DFT results

[r²SCAN] Fe2MnB4 (space group Immm): largest atomic moment = 2.42 μB, magnetisation = 0.00 T, size of the spin polarisation at Fermi level = 0.00 %, lead of parallel spins over the best other order = -34 meV per magnetic atom
[r²SCAN] MnFeAl2 (space group I4/mmm): largest atomic moment = 3.24 μB, magnetisation = 0.00 T, size of the spin polarisation at Fermi level = 0.00 % [experimental value: MnFeAl2 (alloy, Pm-3m): saturation moment per atom 0.4725 μB (5 K, vibrating sample magnetometry)]
[r²SCAN+U] TiAl2InO6 (space group Pna21) (remark: the magnetic order is undecided): largest atomic moment = 0.67 μB, magnetisation = 0.11 T, lead of parallel spins over the best other order = 0.0 meV per magnetic atom
[r²SCAN] PtNi2Fe4 (space group P4/mmm): largest atomic moment = 3.06 μB, magnetisation = 0.00 T, size of the spin polarisation at Fermi level = 0.00 %, lead of parallel spins over the best other order = -15 meV per magnetic atom
[r²SCAN] InTi4O4 (space group C2/m) (remark: the magnetic order is undecided): largest atomic moment = 0.09 μB, magnetisation = 0.01 T, size of the spin polarisation at Fermi level = 24 %, lead of parallel spins over the best other order = 0.7 meV per magnetic atom
[r²SCAN] Mn2FeCo (space group P4/mmm): largest atomic moment = 3.31 μB, magnetisation = 0.00 T, size of the spin polarisation at Fermi level = 0.00 %, lead of parallel spins over the best other order = -49 meV per magnetic atom
[r²SCAN] VHfCuO5 (space group P-1): largest atomic moment = 0.76 μB, magnetisation = 0.00 T, size of the spin polarisation at Fermi level = 100 %, lead of parallel spins over the best other order = -28 meV per magnetic atom
[r²SCAN+U+rVV10] FeScSb2O6 (space group Immm): largest atomic moment = 2.94 μB, magnetisation = 0.00 T, lead of parallel spins over the best other order = -57 meV per magnetic atom